optB88-vdW run on titanium diselenide (TiSe2) (Fd-3m, #227), (001) slab, 12.6 Å thick film (remark: doubtful: it includes the strain energy of another functional's geometry) finished: surface energy σ = 0.53 J/m^2
r²SCAN run on RuRh5Ni2 (I4/mmm) finished: length of lattice vector a = 5.316 angstrom, unit-cell parameter c = 7.445 angstrom
HSE06 run on Y2AuAg3 (P4mm, #99) (remark: doubtful: it includes the strain energy of another functional's geometry) finished: E_f = -0.50 eV/atom
PBEsol run on (001) orthorhombic GdTiO3 surface, 8.0 Å thick film finished: density of states N(E) averaged over approximately EF ± 0.2 eV = 0.809 states/eV per atom, spin polarization near the Fermi level = -70.11 %, highest spin moment of any atom = 6.829 μ_B
r²SCAN run on (101) AuPb3 surface (I-42m, #121), 8.0 Å thick film finished: workfunction = 3.75 eV
TM run on Ca3Ir4Si4 (I-42m, #121) finished: density of states N(E) averaged over approximately EF ± 0.4 eV = 0.390 states/eV per atom
HSE06 run on Rb6AlSb3 (P21/m, #11), Ga substitutional on Al (Ga(Al)), 1 out of 4 finished: calculated largest energy gap near the Fermi level = 0.877 eV, calculated gap between the highest occupied and lowest unoccupied levels = 0.877 eV
r2SCANh run on KVS2O8 (R-3, #148) (remark: doubtful) finished: calculated largest energy gap near the Fermi level = 2.484 eV
HSE06 run on (110) Hf2CrRh surface (P4/mmm, #123), 6.8 Å thick film (remark: doubtful: it includes the strain energy of another functional's geometry) finished: surface energy σ = 1.66 J/m^2
r²SCAN run on (11-20) In5N3As2 surface (R-3m, #166), 3.5 Å thick film finished: ionization energy = 5.19 eV
r²SCAN run on kesterite-type CZGS finished: calculated largest energy gap near the Fermi level = 1.035 eV, calculated gap between the highest occupied and lowest unoccupied levels = 1.035 eV; vs expt.: band gap = 2.25 eV (single crystal, spectroscopic ellipsometry at room temperature)
r²SCAN run on CdMg2O3 (Cmc21, #36) finished: calculated energy band gap = 1.93 eV
HSE12s run on SrMnNiGe2 (I-4m2) finished: total magnetic moment per atom = 0.76 μ_B/atom
PBEsol run on TaRhCu4 (F-43m, #216), neutral Rh vacancy (V(Rh)), 24-atom supercell, elemental reference states finished: E_form = 3.51 eV
PET-OMat-S (machine-learned potential) run on (010) MgPb2Sn2Se5 surface (Imm2, #44), 12.0 Å thick film finished: surface energy σ = 0.08 J/m^2
MACE-MPA-0 (machine-learned potential) run on Rh3Sn (P63/mmc, #194) finished: average volume per atom = 15.4 Å³/atom